Simulation summary

Crystal & Space group & System & Theory & Remark & E$_{vac}$ − E$_{VBM}$ [eV] & lab value \\
\hline
hexagonal delafossite CuScO$_{2}$ (11$\bar{2}$0) surface & - & 8.0 Å slab & GGA-PBEsol & - & 4.2 & - \\
rhombohedral SnSiGe$_{2}$ (11$\bar{2}$0) surface & R3m, no. 160 & 6.2 Å thick hydrogen-passivated film & GGA-PBEsol & - & 4.7 & - \\
LiCl & - & thin (110)-oriented layer, approximately 7 Å thick & GGA-PBE & - & 6.8 & - \\
tetragonal CaHfO$_{2}$Te (100) surface & I4mm, no. 107 & 7.6 Å slab & r²SCAN & - & 3.1 & - \\
rutile SnO$_{2}$ (110) surface & - & 6.8 Å slab & TPSS & - & 7.8 & SnO2 (P42/mnm): ionisation energy 8.6 eV \\
monoclinic In$_{2}$Ga$_{2}$As$_{3}$Sb (010) surface & Cm, no. 8 & 4.2 Å slab & GGA-PBEsol & - & 5.1 & - \\
tetragonal KMgBi (100) surface & P4/nmm, no. 129 & 7.3 Å slab & r²SCAN & - & 3.7 & - \\
orthorhombic In$_{2}$BAs$_{3}$ (100) surface & Imm2, no. 44 & 5.9 Å slab & GGA-PBEsol & - & 4.8 & - \\
α-cristobalite GeO2 & P41212 & (001) surface, 9.1 Å film & revPBE & - & 7.7 & - \\
Si2N2O & Cmc21 & (010) surface, 11.1 Å film & GGA-PBE & - & 6.6 & - \\
monoclinic BiSbSTe$_{2}$ & C2/m, no. 12 & free-standing 2D crystal, 1 layer thick & PBE0@PBE & - & 5.6 & - \\
thortveitite-type Sc$_{2}$Si$_{2}$O$_{7}$ (110) surface & - & 15.4 Å slab & GGA-PBEsol & - & 7.1 & - \\
SiCO4 & - & (010) film, about 8 Å thick (on the ordered crystal's own axes), with Te for the outermost O & HSE & - & 5.9 & - \\
GeSb$_{2}$Te$_{4}$ & - & $\mathrm{Te_{Ge}}$[0] in a sheet, 28 atoms per supercell & optB86b-vdW & doubtful & 4.6 & - \\
Ge$_{2}$SSe & - & free-standing 2D crystal & LAK & doubtful & 4.2 & - \\
InBP2 & P3m1 & (11-20) surface, 3.6 Å film & GGA-PBEsol & - & 5.3 & - \\
B2 CsI (110) surface & - & 16.5 Å slab & revPBE+D3 & - & 4.8 & CsI (Pm-3m): ionisation energy 6.4 eV (photoemission threshold) \\
monoclinic AsPTe$_{3}$ & C2/m, no. 12 & free-standing 2D crystal, 2-layer stack & r²SCAN & - & 4.6 & - \\
Cs$_{2}$PtBr$_{6}$ & - & thin (110)-oriented layer, thickness ≈ 8 Å, F substituted for the outermost Br & r2SCAN+rVV10 & - & 6.1 & - \\
rhombohedral WSSe & R3m, no. 160 & free-standing 2D crystal, 1 layer thick & r²SCAN & doubtful & 5.2 & - \\
monoclinic WMoS$_{3}$Se & Cm, no. 8 & free-standing 2D crystal, 1 layer thick & PBE+D3(BJ) & doubtful & 5.8 & - \\
orthorhombic LiCuS$_{2}$ (100) surface & Pnnm, no. 58 & 11.7 Å slab & GGA-PBEsol & - & 5.9 & - \\
w-BN & P63mc & (11-20) surface, 3.8 Å film & GGA-PBE & - & 6.2 & - \\
monoclinic GeSi$_{2}$N$_{4}$ (010) surface & P2$_{1}$/m, no. 11 & 5.9 Å slab & GGA-PBE & - & 6.1 & - \\
tetragonal Pb$_{4}$CdTe$_{5}$ (110) surface & I4/m, no. 87 & 7.1 Å slab & HSE & - & 4.7 & - \\
Pb5Se4Te & R-3m & (11-20) surface, 4.4 Å film & DFT-LDA & - & 5.1 & - \\
orthorhombic Pb$_{2}$SnSe$_{3}$ (100) surface & Immm, no. 71 & 8.5 Å slab & GGA-PBEsol & - & 4.5 & - \\
trigonal Ga$_{2}$AlSbAs$_{2}$ (11$\bar{2}$0) surface & P3m1, no. 156 & 6.2 Å slab & GGA-PBEsol & - & 5.0 & - \\
SnBiSbTe$_{4}$ & - & free-standing 2D crystal & GGA-PBEsol & doubtful & 4.6 & - \\
α-cadmium sulphate(100) & - & film thickness 9.9 Å & GGA-PBEsol & - & 7.5 & - \\
rhombohedral Sb2Se3 & R-3m & sheet, 2 layers & optB88-vdW & - & 5.4 & Sb2Se3 (orthorhombic, Pbnm setting, Pnma): ionisation energy 5.13 eV ((100) face, XPS valence band edge and secondary electron cut-off) \\
InGaAlAs3 & P3m1 & (11-20) surface, 8.3 Å film & GGA-PBE & - & 5.1 & - \\